DFT results

SrPtIn (P213), (001) surface, 10.5 Å film; HSE06; calculated energy band gap 0.00 eV
AsCa₂I (R3̄m); HISS+SOC; calculated energy band gap 2.45 eV
MgPd₈(100) (I4/mmm), 16.5 Å film; vdW-DF3-opt1; calculated energy band gap 0.00 eV
AlAu₂B₄SiV₈ (Imm2); LDA; calculated energy band gap 0.00 eV
AlCu₄(0001) (P3̄m1), 20.3 Å film; HSE12s; calculated energy band gap 0.00 eV
monoclinic NiO₄W(110), 3.5 Å film; PBEsol (remark: not the ground state); calculated energy band gap 0.23 eV [measured: bulk NiO4W (monoclinic wolframite, P2/c): band gap = 3.0 eV (powder, 300 K, optical absorption)]
AuPt₂Zn₇(112̄0) (P3m1), 6.4 Å film; PBEsol; calculated energy band gap 0.00 eV
Cr₄V₅Zn (P4/mmm); HISS; calculated energy band gap 0.00 eV
NiSe, (110) film, about 9 Å thick, with S for the outermost Se; BLYP; calculated energy band gap 0.00 eV
GeO (Pca2₁), sheet, 1 layer; HSE06; calculated energy band gap 4.32 eV
Rb2CaCl2I2 (I4/mmm), (100) surface, 8.0 Å film; HSEsol; calculated energy band gap 4.41 eV
HfNiSi₃(100) (Cmmm), 7.7 Å film; HISS; calculated energy band gap 0.00 eV